{"compound": "Ca3AsCl3", "space_group": "Pm-3m", "system": "O dopant on a Cl site (O(Cl)), on 1 of 12 sublattice sites", "method": "HSE06", "calculated largest gap near E_F [eV]": 2.939, "calculated E_LUMO − E_HOMO [eV]": 0.000}
{"compound": "orthorhombic Bi2Se3", "space_group": "Pnma", "experimental value": "Bi2Se3 (quintuple-layer structure, R-3m): band gap 0.3 eV (ARPES)", "method": "LDA", "calculated direct gap E_g,dir [eV]": 0.920}
{"compound": "NaLiNb2O6 (sodium lithium niobium oxide)", "space_group": "R3", "method": "HSE06@PBE", "calculated largest gap near E_F [eV]": 5.080, "calculated E_LUMO − E_HOMO [eV]": 5.080}
{"compound": "As2Se3", "system": "two-dimensional crystal", "method": "WC", "E_vac − E_VBM [eV]": 5.51}
{"compound": "ScAl3O6 (scandium aluminum oxide)", "space_group": "Cm", "system": "neutral Al vacancy (V(Al)) (site 2 of 3), 30-atom simulation cell, with respect to the elemental phases", "method": "MACE-MPA-0 (machine-learned potential)", "formation energy [eV]": 10.92}
{"compound": "CdMg4ZnO6 (cadmium magnesium zinc oxide)", "space_group": "P1", "method": "PBE+D3", "orientationally averaged effective hole mass (harmonic average) [m0]": 1.153}
{"compound": "half-Heusler MgCuSn", "system": "(110) facet, 8.8 Å thick layer", "method": "PBE", "remark": "doubtful", "density of electronic states g(E) within roughly 0.2 eV on either side of the Fermi level [states/eV per atom]": 0.575}
{"compound": "Ti3Co2NiSi2Ge", "space_group": "Pm", "method": "PBE", "density of electronic states g(E) within roughly 0.4 eV on either side of the Fermi level [states/eV per atom]": 0.793, "formation energy referenced to the Amm2 phases of Ti3Co2NiSi3 and Ti3Co2NiGe3 [meV/atom]": -6.448}
{"compound": "TiCrC2 (titanium chromium carbide)", "space_group": "R-3m", "system": "(10-10) facet, 5.1 Å thick layer", "method": "PBE", "remark": "doubtful", "surface energy per unit area [J m-2]": 2.98}
{"compound": "GaInO3 (gallium indium oxide)", "space_group": "R32", "method": "r2SCAN", "a [Å]": 5.279, "c-axis length [Å]": 13.93}
{"compound": "wurtzite GaP", "space_group": "P6_3mc", "system": "(11-20) facet, 5.8 Å thick layer", "experimental value": "GaP (cubic, F-43m): electron affinity 4 eV", "method": "PBE", "EA [eV]": 4.52}
{"compound": "AlGa3N2P2", "space_group": "Pm", "system": "As substituting for P (next to 4 Ga), 1 in 8", "method": "PBEsol", "a [Å]": 5.659, "lattice parameter b [Å]": 3.463, "c-axis length [Å]": 6.183, "mean distance between the dopant and its 4 nearest neighbours [Å]": 2.364, "change in cell volume per atom [%]": 0.792}
{"compound": "Tl4Ga4Se2TeS5", "space_group": "Pm", "method": "PBEsol", "m_e* [m0]": 0.31}
{"compound": "TaRuCoAl intermetallic", "space_group": "P4mm", "system": "Au dopant on a Ru site (Au(Ru)), on 1 of 8 sublattice sites", "method": "PET-OMat-S (machine-learned potential)", "ΔE_sub [eV]": 1.61}
{"compound": "half-Heusler TiCoSb", "method": "r2SCAN+rVV10", "average volume per atom [Å³/atom]": 16.6}
{"compound": "Sr2Pt2Cd intermetallic", "space_group": "Immm", "system": "(100) facet, 6.8 Å thick layer", "method": "r2SCAN", "remark": "doubtful: it includes the strain energy of another functional's geometry", "surface energy per unit area [J m-2]": 0.81}
{"compound": "LiScS2", "space_group": "P3m1", "method": "PBE", "a [Å]": 3.986, "c-axis length [Å]": 19.78}
{"compound": "RuWO5 (ruthenium tungsten oxide)", "space_group": "Pmma", "system": "Ta dopant on a W site (Ta(W)), on 1 of 4 sublattice sites", "method": "RPBE", "remark": "doubtful: it includes the strain energy of another functional's geometry", "ΔE_sub [eV]": -2.32}
{"compound": "In4AlP4Sb", "space_group": "Cm", "method": "PBEsol", "remark": "doubtful: it includes the strain energy of another functional's geometry", "enthalpy of formation [eV atom⁻¹]": -0.20}
{"compound": "GeCr2SiTe6", "space_group": "R3", "system": "sheet, 4 layers", "method": "r2SCAN+rVV10", "net magnetization [Bohr magnetons per atom]": 0.60}
{"compound": "InAs (indium arsenide)", "system": "(110)-oriented film, ≈9 Å thick, As → P substitution at the outermost As sites", "method": "PBEsol", "E_vac − E_VBM [eV]": 5.12}
{"compound": "EuSrO2 (europium strontium oxide)", "space_group": "P4/mmm", "system": "(110) facet, 7.7 Å thick layer", "method": "PBE", "surface energy per unit area [J m-2]": 0.51}
{"compound": "LaMnCoGe (lanthanum manganese cobalt germanide)", "space_group": "R3m", "method": "PW91", "density of electronic states g(E) within roughly 0.4 eV on either side of the Fermi level [states/eV per atom]": 0.806, "spin polarisation of the electronic states near the Fermi level [%]": -8.75, "max. atomic spin moment m_s [Bohr magnetons]": 2.143}
{"compound": "ordered Sn1.5Ge0.5C", "space_group": "P3m1", "method": "PET-OMAD-S (machine-learned potential)", "enthalpy of formation [eV atom⁻¹]": 0.70}
{"compound": "Na4Cl3F", "space_group": "Pm-3m", "method": "MACE-MPA-0 (machine-learned potential)", "average volume per atom [Å³/atom]": 21.4}
{"compound": "corundum-type Ga2O3", "system": "neutral O self-interstitial (O(i)), 40-atom supercell", "experimental value": "undoped Ga2O3 (α, corundum, R-3c): band gap 5.1 eV", "method": "HSE06@PBE", "calculated largest gap near E_F [eV]": 3.458, "calculated E_LUMO − E_HOMO [eV]": 3.458}
{"compound": "L10 PdPt", "system": "(101) facet, 6.8 Å thick layer", "method": "PBE", "mean nearest-neighbor separation [Å]": 2.742, "height difference between the highest and lowest nuclei in the film [Å]": 4.704, "minimum interatomic distance [Å]": 2.702}
{"compound": "WS2 (tungsten sulfide)", "system": "two-dimensional crystal", "method": "HSE06", "EA [eV]": 3.80}
{"compound": "Al2Cu", "space_group": "P2/m", "method": "PBEsol", "density of electronic states g(E) within roughly 0.2 eV on either side of the Fermi level [states/eV per atom]": 0.281}
{"compound": "AlScO3 (aluminum scandium oxide)", "space_group": "P3m1", "method": "HSEsol", "calculated direct gap E_g,dir [eV]": 5.179}
{"compound": "Na5LiC6", "space_group": "Imm2", "system": "(010) surface, 12.1 Å film", "method": "r2SCAN+D3(BJ)-ATM", "surface energy per unit area [J m-2]": 0.54}
{"compound": "Zr2CN", "space_group": "P-3m1", "system": "neutral Zr vacancy (V(Zr)) (next to 3 C and 3 N), 36-atom simulation cell, with respect to the elemental phases", "method": "LDA", "remark": "doubtful: it includes the strain energy of another functional's geometry", "formation energy [eV]": 6.90}